DFT results

Compound & Case & Method & Mean electron mass [m_e] & measured \\
\hline
wurtzite ZnSe & - & DFT-LDA & 0.09 & ZnSe (F-43m): electron mass 0.13 m_e \\
anosovite-type Ta$_3$N$_5$ & +6.75% shear strain between [001] and [010] & r2SCAN meta-GGA & 0.50 & - \\